[PET-OMat-S (machine-learned potential)] Ti4FeAl5 (P4/mmm): volume = 15.4 Å³ per atom
[PET-OMat-S (machine-learned potential)] cubic Si3Bi4 (P-43m): volume = 32.4 Å³ per atom
[DD-PBE0] monoclinic Pb3S2Br2 (C2/m): theoretical band gap = 1.91 eV
[HSE06+D3(BJ)] ScHSSe (Cmc21) (remark: doubtful: the result may have an error that comes from the set-up or the analysis): onset of strong absorption (10 per μm) = 3.081 eV, reflectance at 589 nm = 18.67 %, refractive index at 589 nm = 2.522, extinction coefficient at 589 nm = 0.000, refractive index at 193 nm = 1.749, extinction coefficient at 193 nm = 1.404
[EAM (force field)] hexagonal Pd5Ni (P-62m): bulk modulus = 187 GPa
[EAM (force field)] tetragonal PtPd3Fe4 (I4/mmm) (remark: without LO-TO splitting): highest zone-center phonon = 245 cm⁻¹
[r²SCAN] orthorhombic YAgAl (Imm2): elastic Debye temperature = 335.0 K
[r²SCAN+SOC] tetragonal TaPd2In (P4/mmm): density of states within about 0.2 eV of the Fermi level = 0.676 states/eV per atom, mean Fermi velocity = 3.623 10⁵ m/s
[BEEF-vdW] tetragonal Mn3Pd5 (P4/mmm), non-spin-polarized: density of states within about 0.4 eV of the Fermi level = 1.704 states/eV per atom
[PET-MAD-S 1.6 (machine-learned potential)] orthorhombic AlWN3 (Pmc2_1): lowest optical phonon at the zone centre (negative if imaginary) = 84.52 cm⁻¹
[r²SCAN] NaTi2O4 (Fd-3m): volume = 11.5 Å³ per atom; vs expt.: NaTi2O4 (Pnma): volume 10.51 Å³/atom (diffraction)
[PBEsol+D3(BJ)] Ca6In2O (Fm-3m), +2% biaxial strain in the (110) plane: density of states within about 0.2 eV of the Fermi level = 1.051 states/eV per atom
[GGA-PBEsol] AgSn4 (Ccce): lowest optical phonon at the zone centre (negative if imaginary) = 19.46 cm⁻¹
[r²SCAN] TiCo2Sn (P4/mmm), +1% biaxial strain in the (001) plane: density of states within about 0.2 eV of the Fermi level = 0.203 states/eV per atom, mean Fermi velocity = 5.388 10⁵ m/s, spin polarisation near the Fermi level = 76.01 %, largest spin moment on one atom = 1.308 μB, energy relative to the unstrained cell = 2.525 meV/atom, mean in-plane stress, positive in tension = 2.765 GPa; vs expt.: unstrained TiCo2Sn (Fm-3m): ordered moment 1.03 μB (for Co, Moment per Co)
[LDA] RuN3O3Br (P63mc): theoretical band gap = 1.04 eV
[r²SCAN] tetragonal RbCd4Bi3 (P4/mmm): volume = 33.3 Å³ per atom
[OFR2] NiAs-type aluminium arsenide (P6_3/mmc): theoretical band gap = 0.00 eV; vs expt.: AlAs (zincblende, F-43m): band gap 2.15 eV (300 K, indirect)
[HSE] monoclinic Hf4Se3S (C2): volume = 18.7 Å³ per atom
[r²SCAN] orthorhombic LaIrGaSi (Cmcm): density of states within about 0.2 eV of the Fermi level = 0.612 states/eV per atom, shear modulus (Hill average) = 35.75 GPa, Young's modulus (Hill average) = 97.06 GPa, Poisson's ratio (Hill average) = 0.357, longitudinal speed of sound in a polycrystal = 4.281 km/s, transverse speed of sound in a polycrystal = 2.017 km/s
[SevenNet-l3i5 (machine-learned potential)] TiTa3 (Fm-3m): longitudinal speed of sound in a polycrystal = 3.724 km/s, transverse speed of sound in a polycrystal = 1.072 km/s, elastic Debye temperature = 139.1 K
[WC] cubic CaVO3 (Pm-3m), on the lattice of SrVO3 (remark: doubtful: the k-mesh, or the interpolation on it, may be too coarse): magnetic moment = 0.07 μB per atom
[r²SCAN] tetragonal copper(II) tantalate (CuTa2O6) (P4_2/mnm): largest spin moment on one atom = 0.692 μB
[GGA-PBEsol] orthorhombic Hf3ZrN4O2 (Amm2): formation energy = -2.31 eV per atom
[HSE06+D3] cubic silicon(IV) chloride (SiCl4) (I-43m): theoretical band gap = 7.23 eV